Computed values

Q: What does HSEsol give for MnV2O4 in Fd-3m?
A: The cell length a is 8.430 Å.
In experiments on it, a = 8.522 Å (cubic spinel, 298 K).

Q: What does LAK give for YMnO3 in P63cm?
A: The cell length a is 6.183 Å and the unit-cell parameter c is 11.537 Å.
Experiment gives it a = 6.13, c = 11.4 Å (hexagonal, 298 K).

Q: What does GGA-PBE give for Cr23C6 in Fm-3m?
A: The cell length a is 10.544 Å.
In experiments on it, a = 10.6 Å.

Q: What does r²SCAN give for calcium metaniobate (CaNb2O6) in Pbcn?
A: The cell length a is 15.001 Å, the b is 5.784 Å and the unit-cell parameter c is 5.218 Å.
In experiments on it, a = 14.94, b = 5.73, c = 5.22 Å (single crystal, single-crystal X-ray photographs, on the paper's own axes).

Q: What does vdW-DF3-opt2 give for In2Na2SiS6 in Cc?
A: The cell length a is 12.045 Å, the b is 7.753 Å, the unit-cell parameter c is 12.242 Å and the β angle is 108.69 deg.

Q: What does HSE give for TeI4 in I41/amd (remark: it relaxed far from the starting structure)?
A: The cell length a is 23.385 Å and the unit-cell parameter c is 9.169 Å.
In the lab, TeI4 (I41/amd) shows a = 16.12, c = 11.2 Å (tetragonal, X-ray diffraction).

Q: What does vdW-DF2 give for antimony arsenide (SbAs) in R3m?
A: The cell length a is 4.163 Å and the unit-cell parameter c is 13.167 Å.
In experiments on it, a = 4.066, c = 10.889 Å (single crystal, 295 K, single-crystal X-ray diffraction).

Task: estimate the LAK result for PdK2Se10 in Pbam.
Answer: cell length a 8.622 Å, b 17.003 Å and unit-cell parameter c 11.195 Å

Task: estimate the HSE result for rocksalt lead(II) selenide in Fm-3m.
Answer: cell length a 6.167 Å
When PbSe (Fm-3m) is measured, a = 6.124 Å (cubic, 299 K).

Task: estimate the r2SCAN+D4 result for tetraindium triselenide (In4Se3) in Pnnm.
Answer: cell length a 12.415 Å, b 15.744 Å and unit-cell parameter c 4.091 Å
Experimentally, In4Se3 (Pnnm) has a = 12.308 Å (single crystal, single-crystal X-ray diffraction, on the paper's own axes).

Q: What does vdW-DF2 give for C15 Co2Ta in Fd-3m?
A: The cell length a is 6.861 Å.
In the lab, it shows a = 6.752 Å (C15).

Task: estimate the vdW-DF-cx result for rocksalt titanium mononitride.
Answer: cell length a 4.213 Å
In experiments on TiN (Fm-3m), a = 4.24 Å (cubic, 298 K).

Task: estimate the optB86b-vdW result for RbSb in P212121.
Answer: cell length a 7.215 Å, b 7.256 Å and unit-cell parameter c 12.788 Å
When RbSb (P212121) is measured, a = 7.197, b = 7.315, c = 12.815 Å (diffraction, on the paper's own axes).

Q: What does r2SCAN+D3 give for chalcopyrite FeAgSe2 in I-42d?
A: The cell length a is 5.894 Å and the unit-cell parameter c is 10.844 Å.

Q: What does BLYP give for Os2Si3 in Pbcn?
A: The cell length a is 11.448 Å, the b is 9.111 Å and the unit-cell parameter c is 5.718 Å.
When it is measured, a = 11.094, b = 8.927, c = 5.551 Å (diffraction, on the paper's own axes).

Q: What does HSE06+D3 give for hexagonal cupric sulfide?
A: The cell length a is 3.750 Å and the unit-cell parameter c is 16.117 Å.
As measured, it has a = 3.8, c = 16.36 Å (covellite).